First-principles data

Compound; Symmetry; Case; Functional; Remark; Result; measured
Cd3Mg2Te5; No. 119; -; HSE06; -; calculated band gap 2.1 eV; Cd0.6Mg0.4Te (alloy, F-43m): band gap = 2.35 eV (film, 5 K)
Mg2ScZn; No. 216; -; PBEsol; -; bulk modulus 56 GPa; -
Ca2O2Br3; No. 12; -; r²SCAN; -; "density of states within about 0.4 eV of the Fermi level 0.413 states/eV per atom; highest zone-centre vibration of the computed cell 1134 cm⁻¹"; -
MgAgScTe3; No. 8; -; PET-OMat-S (machine-learned potential); -; "shear modulus (Hill average) 5.64 GPa; Young's modulus (Hill average) 16.02 GPa; Poisson's ratio (Hill average) 0.421; longitudinal speed of sound in a polycrystal 3.042 km/s; transverse speed of sound in a polycrystal 1.123 km/s; elastic Debye temperature 116.4 K"; -
La6Al3Ga2Ge; No. 5; -; r²SCAN; -; "mean distance from Ga to its 2 nearest neighbours 2.623 Å; mean distance from Ge to its 2 nearest neighbours 2.619 Å"; -
chalcopyrite copper aluminum diselenide; No. 122; biaxially strained by -1% in the (100) plane; r2SCAN+D3(BJ); -; calculated smallest direct gap 1.541 eV; unstrained CuAlSe2 (I-42d): band gap = 2.67 eV (295 K)
Cu3Sn; No. 139; -; LDA; doubtful; mean Fermi velocity 9.716 10⁵ m/s; -
TaNbPd2; No. 123; -; HSE06; -; bulk modulus 215 GPa; -
TaNb2Sn3Se6; No. 189; -; r²SCAN; -; energy of formation -0.7 eV/atom; -
L21 ZrRu2Sn; -; (001) in-plane biaxial strain of +1%, no out-of-plane cell relaxation; HISS; doubtful; calculated band gap 0.7 eV; -
AlB5N6; R3; -; r²SCAN; without LO-TO splitting; top optical phonon 1076 cm-1; -
TaTiMo2P4; Pmm2; -; mBEEF; -; energy of formation -0.8 eV/atom; -